First-principles data

Compound, Symmetry, Case, Method, Remark, Result, observed
alpha-quartz GeO2, P3221, -, HSE06@PBE, -, calculated bandgap energy 5.0 eV, "band gap 6.6 eV (hexagonal, quartz type)"
Pb3Sn2S3Se2, Cm, -, HSE06, "doubtful: the step to a band edge, which was taken from another method's bands, may not hold here", calculated HOMO-LUMO energy gap ΔEHL 0.106 eV, -
TaNbO5, P1, -, r2SCAN, -, average volume per atom 13 Å³/atom, -
CaHg3Sr2, P-3m1, -, PBEsol, -, average volume per atom 29 Å³/atom, -
Al6TiW, Cmmm, -, PBEsol, -, density of electronic states g(E) within roughly 0.4 eV on either side of the Fermi level 0.280 states/eV per atom, -
(001) r-Al2Ti surface, -, film 12.2 angstroms in thickness, PBE, -, WF 4.3 eV, -
Ti2NbN3, I4/mmm, "(110) surface, 8.6 Å film", PBEsol, -, WF 3.0 eV, -
(11-20) C2MoSi surface, P63mc, film 7.8 angstroms in thickness, optB88-vdW, doubtful: it includes the strain energy of another functional's geometry, surface energy 2.1 J/m^2, -
MgO6P2, C2/m, -, LDA, -, transverse wave speed cT in a polycrystalline solid 4.097 km s⁻¹; elastic-constant Debye temperature TD 607.1 K, -
(010) IrO4W surface, Cmmm, film 13.5 angstroms in thickness, WC, -, density of electronic states g(E) within roughly 0.2 eV on either side of the Fermi level 0.366 states/eV per atom, -
(100) AlBiNi2 surface, Pmn21, film 3.9 angstroms in thickness, PBE, -, density of electronic states g(E) within roughly 0.2 eV on either side of the Fermi level 0.738 states/eV per atom, -
MnNiO6Ti2, R3, "Cu_Ni, 1-in-4 replacement", r2SCAN, -, "lattice parameter a 5.083 angstrom; cell parameter along the c axis 13.85 angstrom; doped-site bond distance d_avg, averaged over the 6 nearest neighbours 2.133 angstrom; relative change in mean atomic volume -0.067 %", -
Si4TaTi, F222, -, PBE, -, lattice parameter a 4.813 angstrom; b-axis lattice constant 8.328 angstrom; cell parameter along the c axis 8.635 angstrom; density 6.547 g/cm3; average nearest-neighbor distance 2.549 angstrom; min. internuclear distance 2.530 angstrom, -
tetragonal O3SrTi, -, -, PBEsol, -, average volume per atom 12 Å³/atom, volume 11.84 Å³/atom (diffraction)
Si2Sn3, R-3m, "neutral V_Si (next to 4 Sn), 30-site supercell", PBEsol, -, density of electronic states g(E) within roughly 0.4 eV on either side of the Fermi level 0.229 states/eV per atom, -
AsBiGa2, R3m, "Te_As, 1-in-13 replacement", PBE+D3(BJ), doubtful: it includes the strain energy of another functional's geometry, energy of substitution 0.1 eV, -
As2Ga3P, P63mc, -, HSE06@PBE, -, calculated bandgap energy 1.5 eV, -
(110) Co2FeZn surface, P4/mmm, film 6.1 angstroms in thickness, PBE, -, average nearest-neighbor distance 2.418 angstrom; slab thickness d between the centres of the outermost atoms 4.392 angstrom; min. internuclear distance 2.383 angstrom, -
(11-20) ferroelectric LiNbO3 surface, R3c, film 10.3 angstroms in thickness, PBE, -, CBM depth below vacuum 3.9 eV, LiNbO3 (R3c): electron affinity 1.5 eV
Cu2S4SnZn, I-42m, "In_Zn, 1-in-4 replacement", PET-OMAD-S+D3(BJ) (machine-learned potential), -, energy of substitution 0.9 eV, -
BrCa2ClH2, P4mm, "Se_Cl, 1-in-4 replacement", PBE+D3(BJ), -, total spin magnetic moment of the cell 0.926 μ_B; largest atomic spin magnetic moment 0.428 μ_B, -
Ga2AlAs3, P3m1, "(11-20) surface, 8.0 Å film", PBEsol, -, CBM depth below vacuum 4.2 eV, -
MgZn2O3, Ama2, -, MACE-MPA-0+D3(BJ) (machine-learned potential), -, average volume per atom 15 Å³/atom, -
(110) MoSi4W surface, C2/m, film 6.0 angstroms in thickness, PBE, -, WF 4.9 eV, -